{"compound": "intermetallic HfAu4Hg", "space_group": "C2/m", "method": "GAM", "volume [Å³ per atom]": 19.8}
{"compound": "C10H20MgO12", "space_group": "P-1", "system": "at p = 0.5 GPa", "method": "r2SCAN+D3(BJ)", "volume [Å³ per atom]": 8.1, "expt.": "C10H20MgO12 (P-1) at ambient pressure: volume = 8.84 Å³/atom (296 K, diffraction)"}
{"compound": "CaFeNiSi2 (calcium iron nickel silicide)", "space_group": "I-4m2", "system": "ε_biax = -1% in the (001) plane", "method": "DFT (r2SCAN)", "volume [Å³ per atom]": 14.8}
{"compound": "lonsdaleite (C)", "space_group": "P63/mmc", "method": "DFT (PBEsol)", "volume [Å³ per atom]": 5.6, "expt.": "volume = 5.56 Å³/atom (diffraction)"}